Calculated properties

vdW-DF-cx run on ordered Ba0.25Sr0.75Sn0.25Ge0.75 (space group Pmm2, orthorhombic) finished: formation energy per atom = -0.76 eV atom⁻¹
MACE-MPA-0 (machine-learned potential) run on ScTiCo4Al2 (space group P4/mmm, tetragonal) finished: average volume per atom = 12.8 Å^3/atom
GGA-PBEsol run on HfNbV2N4 (space group P3m1, trigonal) finished: bulk modulus B_0 = 317 GPa
GGA-PBEsol run on In2SnPb (space group I-4m2), +2% uniaxial strain along [010] finished: electronic DOS in a window of about ±0.2 eV centered on the Fermi energy = 0.524 states/eV per atom
GGA-PBEsol run on CdFe2SiP (space group I4mm, tetragonal) finished: C44 = 28.35 GPa, ν_H = 0.386
r²SCAN+rVV10 run on Ni4CuAgAl6 (space group C2/m, monoclinic) finished: average volume per atom = 12.5 Å^3/atom
r²SCAN run on ordered NbSe0.25S0.75 (space group P-6m2, hexagonal) finished: formation energy per atom = -0.99 eV atom⁻¹
optB88-vdW run on RuCuAl2 (space group Fm-3m, cubic) finished: average volume per atom = 13.6 Å^3/atom
PET-OMat-S (machine-learned potential) run on Cu2AuSn2 (space group P3m1, trigonal) (remark: without LO-TO splitting) finished: ω_max(Γ) = 182 cm-1
GGA-PBEsol run on RbAg3Mg4Sb4 (space group I4mm, tetragonal) finished: electronic DOS in a window of about ±0.4 eV centered on the Fermi energy = 0.219 states/eV per atom, largest normal-mode wavenumber at the simulation cell's Brillouin-zone center = 316.3 cm-1
HSE run on L12 CrPt3 (space group Pm-3m) finished: average volume per atom = 14.8 Å^3/atom; vs lab value: volume 14.52 Å³/atom (diffraction)
optB86b-vdW run on WRuPtNi (space group I-4m2, tetragonal) finished: average volume per atom = 13.8 Å^3/atom
WC run on Nb2Si (space group P-62m, hexagonal) finished: electronic DOS in a window of about ±0.2 eV centered on the Fermi energy = 0.935 states/eV per atom
rVV10 run on ordered ScSi0.5Ge0.5Te3 (space group R3, rhombohedral) finished: directionally averaged hole effective mass (harmonic mean) = 0.346 mₑ, G_VRH = 16.47 GPa, VRH-averaged elastic modulus E = 41.28 GPa, C11 = 72.45 GPa, C12 = 18.47 GPa
PET-OMat-S (machine-learned potential) run on ScLiSTe (space group R-3m, rhombohedral) finished: average volume per atom = 22.7 Å^3/atom
GGA-PBEsol run on LiAgPb2I6 (space group R3, rhombohedral), at 8 GPa finished: lowest ω_opt(Γ) (< 0 if imaginary) = 31.16 cm-1, ε_∞ (isotropic average) = 8.214, static refractive index n(0) averaged over directions = 2.866
HSE run on Au2HgGeTe4 (space group I-42m, tetragonal), -0.5% [100] uniaxial strain finished: elastic strain energy = 0.081 meV/atom, tension-positive uniaxial stress = -0.160 GPa
HISS run on RhGa2 (space group I4/mcm, tetragonal) (remark: doubtful) finished: average volume per atom = 16.6 Å^3/atom
PET-OMat-S (machine-learned potential) run on Au4Sn3 (space group I4/mmm, tetragonal) finished: average volume per atom = 22.3 Å^3/atom
vdW-DF-cx run on Ga5N3As2 (space group R3m, rhombohedral), at 7.5 GPa finished: average volume per atom = 15.0 Å^3/atom
GGA-PBEsol run on niobium(II) oxide (space group P4/nmm, tetragonal) (remark: doubtful: the cell is unstable against strain in DFT) finished: C11 = 390.3 GPa, C12 = 328.7 GPa, C13 = 157.5 GPa, C33 = 255.4 GPa, C44 = -54.30 GPa
r²SCAN run on titanium(IV) oxide(B) (space group C2/m, monoclinic) finished: average volume per atom = 12.0 Å^3/atom; vs lab value: TiO2 (P42/mnm): volume 10.40 Å³/atom (diffraction)
GGA-PBEsol run on ordered Cs0.5K0.5NaTe (space group P4mm, tetragonal) finished: C13 = 13.56 GPa, C33 = 24.44 GPa, C44 = 6.37 GPa, ν_H = 0.300, longitudinal wave velocity of the polycrystalline aggregate = 2.803 km s⁻¹, shear sound speed (polycrystalline) = 1.497 km s⁻¹
LAK run on Mg2Sc3AlO8 (space group R-3m) (remark: doubtful: it includes the strain energy of another functional's geometry) finished: formation energy per atom = -3.49 eV atom⁻¹